{"compound": "hexagonal HfZrN2", "space_group": "P63/mmc", "method": "r²SCAN", "cell volume per atom [Å3/atom]": 11.9}
{"compound": "NaO", "space_group": "P63/mmc", "system": "at 4.5 GPa", "experiment": "NaO (P-62m) at ambient pressure: volume 12.48 Å³/atom (diffraction)", "method": "r²SCAN", "cell volume per atom [Å3/atom]": 11.3}
{"compound": "BaAg2SiSe2Te2", "space_group": "C2", "method": "HSE", "cell volume per atom [Å3/atom]": 29.6}
{"compound": "rhombohedral MgCd2WO6", "space_group": "R3", "system": "P = 10 GPa", "method": "r²SCAN", "cell volume per atom [Å3/atom]": 10.9}
{"compound": "rhombohedral ScInN2", "space_group": "R-3m", "system": "(0001) plane strained biaxially by +0.75%", "method": "r²SCAN", "cell volume per atom [Å3/atom]": 12.2}
{"compound": "SnSiO4", "space_group": "I-4", "method": "LDA+U", "cell volume per atom [Å3/atom]": 15.9}
{"compound": "AlTlSb2", "space_group": "I-42d", "method": "r²SCAN", "cell volume per atom [Å3/atom]": 33.1}
{"compound": "triclinic Mg2SiSeS3", "space_group": "P1", "method": "GGA-PBEsol", "cell volume per atom [Å3/atom]": 22.5}
{"compound": "hexagonal MgCu5", "space_group": "P6/mmm", "method": "DFT-LDA", "cell volume per atom [Å3/atom]": 13.2}
{"compound": "trigonal CsInTe", "space_group": "P3m1", "method": "MS2", "cell volume per atom [Å3/atom]": 43.9}
{"compound": "monoclinic SbBiTeSe2", "space_group": "Cm", "method": "r2SCAN+rVV10", "cell volume per atom [Å3/atom]": 30.3}
{"compound": "monoclinic BaSrPtBr", "space_group": "P21/m", "method": "GGA-PBEsol", "cell volume per atom [Å3/atom]": 31.1}
{"compound": "rutile-type ruthenium(IV) oxide", "system": "+0.5% uniaxial deformation along [100]", "experiment": "unstrained RuO2 (P42/mnm): volume 10.45 Å³/atom (diffraction)", "method": "HSE12s", "cell volume per atom [Å3/atom]": 10.1}
{"compound": "orthorhombic HfScRh2Cu2Si4", "space_group": "C222", "method": "GGA-PBEsol", "cell volume per atom [Å3/atom]": 14.5}
{"compound": "TiNbCu3Al", "space_group": "Amm2", "method": "GGA-PBEsol", "cell volume per atom [Å3/atom]": 13.9}
{"compound": "CdIn2SiN4", "space_group": "I-42m", "system": "at 5 GPa", "method": "mBEEF", "cell volume per atom [Å3/atom]": 13.3}
{"compound": "Nb2Ge", "space_group": "P4/nmm", "method": "rev-vdW-DF2", "cell volume per atom [Å3/atom]": 17.1}
{"compound": "B2 iron monosilicide", "system": "(110) plane strained biaxially by -2%", "method": "DFT-LDA", "cell volume per atom [Å3/atom]": 9.8}
{"compound": "monoclinic scandium vanadate", "space_group": "P2/c", "system": "-2.4% uniaxial deformation along [010]", "experiment": "unstrained ScVO4 (I41/amd): volume 11.72 Å³/atom (diffraction)", "method": "GGA-PBEsol", "cell volume per atom [Å3/atom]": 9.9}
{"compound": "monoclinic Ag2SnPbBr6", "space_group": "Cm", "system": "(001) plane strained biaxially by +1%", "method": "GGA-PBEsol", "cell volume per atom [Å3/atom]": 35.2}
{"compound": "orthorhombic K2PbSb2", "space_group": "Ibam", "method": "PET-OMat-S (machine-learned potential)", "cell volume per atom [Å3/atom]": 43.1}
{"compound": "monoclinic Y4In3GaSe2", "space_group": "Pm", "method": "r²SCAN", "cell volume per atom [Å3/atom]": 25.1}
{"compound": "orthorhombic GeSn", "space_group": "Pmna", "method": "HISS", "cell volume per atom [Å3/atom]": 28.0}
{"compound": "tetragonal GeSi", "space_group": "I4/mmm", "method": "GGA-PBEsol", "cell volume per atom [Å3/atom]": 17.4}